DFT results

With SG4, we obtain for trigonal Hg₂SeTe (space group P3m1, No. 156) (remark: without LO-TO splitting) a highest zone-center phonon frequency of 167 cm⁻¹.
Calculations on AgScGa (space group P63/mmc) with PET-OMat-S (machine-learned potential) yield a formation energy of -0.35 eV per atom.
With PET-OMat-S (machine-learned potential), we obtain for monoclinic Ta₅Cr (space group C2/m, No. 12) (under uniaxial strain of -2% in the [001] direction) (remark: without LO-TO splitting) a highest zone-center phonon frequency of 220 cm⁻¹.
With HISS, we obtain for TaGeSi (space group C2/c) a theoretical band gap of 0.00 eV. In experiments on TaGeSi (phase not stated), the band gap is 0 eV (metallic, no gap).
With PBEsol, we obtain for tetragonal LiBiTi₂O₆ (space group P4mm, No. 99) (remark: doubtful: two programs disagree under PBEsol) a static dielectric constant of 47.2.
With LDA, we obtain for tetragonal MgB₂Se₄ (space group I4/m, No. 87) a volume of 19.1 Å³ per atom.
With B3LYP, we obtain for tetragonal CuMn₂InS₄ (space group I4̄2m, No. 121) a bulk modulus of 57 GPa.
Calculations on Nb2Mo3 (space group R-3m) with r2SCAN yield a volume of 16.5 Å³ per atom.
Calculations on ZrSi3C4 (space group R3m) with mBEEF yield a formation energy of -0.17 eV per atom.
Calculations on tetragonal MnAg₃S₄ (space group I4̄2m, No. 121) with HSE06 yield a theoretical band gap of 0.00 eV.
With r2SCAN, we obtain for tetragonal Rb₅AgO₂Te (space group P4/mmm, No. 123) a mean electron effective mass of 0.60 electron masses.
Calculations on trigonal W₄S₃Se₅ (space group P3m1, No. 156) (+1.2% biaxial strain parallel to (0001)) with GFN1-xTB (tight binding) (remark: doubtful: it relaxed to a cell whose proportions differ from the given one's by over 8%) yield a lowest optical phonon at the zone centre (negative if imaginary) of 15.96 cm⁻¹.
With r2SCAN, we obtain for trigonal CaAu₂AgZn₂ (space group P3̄m1, No. 164) (-3% biaxial (0001) strain at constant perpendicular cell length) (remark: without LO-TO splitting) a highest zone-center phonon frequency of 213 cm⁻¹.
Calculations on α-cristobalite SiO2 (space group P41212) with PBEsol+D3 yield a theoretical smallest direct gap of 5.652 eV. Experiment gives SiO2 (P42/mnm) an optical gap of 8.75 eV (single crystal, 290 K, optical absorption threshold).
With PBEsol, we obtain for rhombohedral Zr₂CrZn₃ (space group R3̄m, No. 166) a bulk modulus of 112 GPa.
Calculations on tetragonal LaPtZnAl₂ (space group I4mm, No. 107) with vdW-DF-C09 yield a density of states within about 0.2 eV of the Fermi level of 0.567 states/eV per atom.